Computed values

[DFT (r2SCAN)] ilmenite-type MgGeO₃ [R3̄]: lowest optical phonon frequency at Γ (imaginary shown as negative) = 204.4 cm-1, direction-averaged optical dielectric constant = 3.379, mean long-wavelength refractive index = 1.838, optical anisotropy Δn (ne − no) = -0.081 [lab value: MgGeO3 (phase not stated): refractive index = 1.741 (at 589 nm, least principal value)]
[SevenNet-0 (machine-learned potential)] Al₂CuSe₃I [Cm]: lowest optical phonon frequency at Γ (imaginary shown as negative) = 40.05 cm-1
[DFT (r2SCAN)] Ag₂Au₂Ca [I4/mmm]: volume = 21.3 Å3/atom
[PET-OMat-S (machine-learned potential)] SnCoCe₃ [Pm3̄m]: lowest optical phonon frequency at Γ (imaginary shown as negative) = 51.29 cm-1
[PET-OMat-S (machine-learned potential)] InNiRhSc [F4̄3m]: lowest optical phonon frequency at Γ (imaginary shown as negative) = 125.9 cm-1
[HISS] CrSe₂ [Pa3̄]: volume = 19.3 Å3/atom
[DFT-PBEsol] Hg₄SnSe₂Te₃ [Cm]: Debye characteristic temperature from elastic data = 115.1 K
[vdW-DF3-opt2] SrO₂ [Immm], at 7.5 GPa: volume = 14.0 Å3/atom [lab value: SrO2 (I4/mmm) at ambient pressure: volume = 13.76 Å³/atom (diffraction)]
[DFT-PBEsol] SnPbPt₂Zr₂ [R3m] (remark: doubtful): direction-averaged optical dielectric constant = 18.24, mean long-wavelength refractive index = 4.271
[DFT-PBEsol] defect chalcopyrite Ga₂MnS₄, under biaxial strain of +3% in the (001) plane (remark: without LO-TO splitting): maximum zone-center phonon frequency (no LO-TO splitting) = 348 cm-1
[DFT-PBEsol] 2H-SiC [P63mc], +1.5% biaxial strain in the (11-20) plane (remark: without LO-TO splitting): maximum zone-center phonon frequency (no LO-TO splitting) = 796 cm-1 [lab value: unstrained SiC (3-layer polytype, F-43m): highest zone-centre phonon = 795 cm⁻¹ (Raman)]
[RPA@r²SCAN] MoSnS2Se2 [P-6m2]: formation energy per atom = -0.39 eV/atom
[GFN1-xTB (tight binding)] Al₄NP₃ [R3m]: incompressibility = 73 GPa
[GFN1-xTB (tight binding)] Si₅GeSn₄ [I4̄m2], at 4 GPa: lowest optical phonon frequency at Γ (imaginary shown as negative) = -45.01 cm-1
[DFT (r2SCAN)] InKRb₂I₄ [P2/m] (remark: doubtful): electron effective mass m* = 0.54 m0
[hybrid DFT (HSE06)] Zn₂Cu₂SrBa [P3̄m1]: lowest optical phonon frequency at Γ (imaginary shown as negative) = 57.98 cm-1
[hybrid DFT (HSE06)] In₂ScYN₄ [R3m], -3% uniaxial deformation along [0001], cell otherwise fixed: theoretical electronic band gap = 2.30 eV
[PET-OMat-S (machine-learned potential)] Al₂Co [Cmcm]: lowest optical phonon frequency at Γ (imaginary shown as negative) = 144.7 cm-1
[DFT-PBEsol] Li2PbS3 [Imm2], on the lattice of Li2SnS3 (remark: without LO-TO splitting): maximum zone-center phonon frequency (no LO-TO splitting) = 419 cm-1
[DFT (r2SCAN)] In₂NP [Pmn2₁]: formation energy per atom = -0.09 eV/atom
[hybrid DFT (HSE06)] Ru₂WV₃ [P4/mmm]: theoretical electronic band gap = 0.00 eV
[MACE-MPA-0 (machine-learned potential)] AgLaOSe [P4/nmm], +2% uniaxial strain parallel to [001]: volume = 20.3 Å3/atom
[DFT-PBEsol] Cd2TiSe2S2 [Fmm2]: Voigt–Reuss–Hill shear modulus = 11.29 GPa, VRH Young's modulus = 29.52 GPa, Voigt-Reuss-Hill Poisson ratio ν_VRH = 0.307, polycrystalline longitudinal elastic wave velocity vl = 3.015 km s⁻¹, vt (polycrystal) = 1.590 km s⁻¹
[DFT (r2SCAN)] SnGe₆C [P3m1], +1.5% uniaxial strain parallel to [0001]: cell parameter a = 3.895 Å, cell parameter along the c axis = 13.22 Å, ρ_calc = 5.416 g/cm³, mean nearest-neighbour (NN) spacing = 2.333 Å, minimum distance from C to its nearest neighbors = 2.037 Å, maximum first-shell bond length around carbon = 2.037 Å